r2SCAN gives Ta2Pd5Pt5 in C2/m, #12 a total magnetic moment per atom of 0.00 Bohr magnetons per atom.
DD-RSH-CAM with spin-orbit coupling predicts that Ba2CdAs2 in Cmc21, #36 has a theoretical Eg of 1.15 eV.
r2SCAN predicts that the (011) surface of BaZn2O3 in Immm (remark: may be polar) has an E_surf of 2.03 J m-2.
r2SCAN gives ScTi5N4 in C2/m a V/N of 11.7 Å3/atom.
r²SCAN+U predicts that Mg2TiO2(BO3) in Pbam has a maximum magnetic moment on an individual atom of 0.69 Bohr magnetons, a μ_0M_s of 0.00 T and an E(lowest non-FM order) − E(FM) of -23 meV per magnetic atom.
r2SCAN predicts that Sr4Al6MoO16 in I-4m2, #119 has a V/N of 15.7 Å3/atom.
HSE06 predicts that ZnAlAsS in Pca21, #29 has a total magnetic moment per atom of 0.00 Bohr magnetons per atom.
PBEsol predicts that the (103) facet of Hf2Si in I4/mcm, #140 has a work function of 3.85 eV.
r2SCAN gives bcc Fe in Im-3m a theoretical Eg of 0.00 eV. Measurements on it find a band gap of 0 eV (a metal, no gap).
r2SCAN gives MgAu2 in Cmcm, #63 a compression modulus of 109 GPa.
r2SCAN predicts that the (103) facet of NiRh3Zn4 in P4/mmm, #123 (no spin) has an E_surf of 1.99 J m-2.
r2SCAN predicts that the (102) facet of GdPd2Si2 in I4/mmm, #139 has a work function of 3.71 eV.
r²SCAN+rVV10 gives RbBiS2 in R-3m a formation enthalpy of -0.93 eV atom⁻¹.
r2SCAN gives the (10-10) facet of Hf6PtSn2 in P-62m, #189 an E_surf of 1.87 J m-2.
r²SCAN+rVV10 gives a neutral Bi vacancy in LuBiTe3 in R3m a M_tot(with vacancy) − M_tot(pristine) of 0.00 Bohr magnetons.
r²SCAN+rVV10 predicts that Hf7SiO16 in P1, #1 has a density of 9.56 g cm⁻³, a formation energy with respect to competing phases of 94 meV/atom and a cohesive energy per atom of 7.73 eV atom⁻¹.